Simulation summary

MgO2 (Pa-3), Pt substituting for Mg, 25% Pt
functional: HSE06 hybrid DFT
calculated largest energy gap near the Fermi level: 1.625 eV
calculated highest occupied to lowest unoccupied eigenvalue gap: 0.000 eV
cell spin magnetic moment: 2 μB
maximum site-projected spin moment: 0.321 μB
measured: MgO2 (Pa-3): optical gap 4.41 eV (nanostructure, UV-Vis absorption)

Ag5F4Br (I4/m, no. 87)
functional: GGA-PBEsol
volume: 15.7 Å3/atom

SrCuAs (I41md), Lu substituting for Sr, 1 in 10
functional: rMS-RPBEl
remark: doubtful: it includes the strain energy of another functional's geometry
substitution energy: 0.35 eV

CaLa2ZrO6 (R-3), (11-20) surface, 11.9 Å film
functional: r2SCAN meta-GGA
electron affinity: 1.56 eV

Ge6Si5C3 (Cm, no. 8), neutral antisite C on the Ge sublattice (site 3 of 6), 28-atom simulation cell, with respect to the elemental phases
functional: GGA-PBEsol
formation enthalpy: 1.38 eV

Ag3CaSr2 (P-3m1, no. 164)
functional: GGA-PBEsol
lowest optical-branch frequency at the BZ center (negative for an imaginary mode): 36.23 1/cm

Mo3Ni2N (P4132), S substituting for N, 1 in 4
functional: HSE06 hybrid DFT
average DOS within approximately ±0.4 eV of the Fermi level: 0.431 states/eV per atom

Mg2PN3 (Cmc21), Co substituting for P, 25% Co
functional: HSE06 hybrid DFT
lattice parameter a: 9.729 Å
lattice constant b: 5.662 Å
c lattice constant: 4.766 Å
average nearest-neighbor distance at the 4-coordinate dopant site: 1.745 Å
relative change in volume per atom: 1.802 %

Ni4Co4Mn (I4/mmm, no. 139), (100) surface plane, thickness t = 3.7 Å
functional: GGA-PBEsol
work function φ: 4.61 eV

NbCrCN (R3m, no. 160), neutral antisite Cr on the Nb sublattice, supercell size: 28 atoms
functional: HSE03
cell spin magnetic moment: 19.06 μB
maximum site-projected spin moment: 2.551 μB

BiAg4Ca4Sb3 (Pm, no. 6)
functional: HSE06 hybrid DFT
reciprocal of the direction-averaged inverse hole effective mass: 0.115 m₀
ΔH_mix relative to CaAgSb (Pnma) and CaAgBi (Pnma): 1.419 meV per atom

Sn2Cu (Pnma, no. 62)
functional: PET-MAD-S 1.6 (machine-learned potential)
ΔE_f: 0.12 eV per atom

BiInNi3 (P-6m2, no. 187), (11-20) surface plane, thickness t = 6.4 Å
functional: r2SCAN meta-GGA
mean distance to the closest neighbouring atom: 2.524 Å
extent of the slab's atomic coordinates along the surface normal: 4.871 Å
minimum atomic pair distance r_min: 2.442 Å

SnHgCu2Te4 (I-42m, no. 121), Li at the Cu position, x_Li = 10%
functional: vdW-DF3-opt2
calculated highest occupied to lowest unoccupied eigenvalue gap: 0.000 eV

In2PdPtBa (P4/nmm, no. 129), (100) surface plane, thickness t = 7.1 Å
functional: r2SCAN meta-GGA
remark: doubtful: the cells may differ in a second way, such as a distortion that only some of them made, so their differences needn't come from the stated change
surface energy: 0.77 J/m^2

AuKC2 (P4/mmm, no. 123)
functional: DD-RSH-CAM
calculated largest energy gap near the Fermi level: 3.642 eV
calculated highest occupied to lowest unoccupied eigenvalue gap: 3.642 eV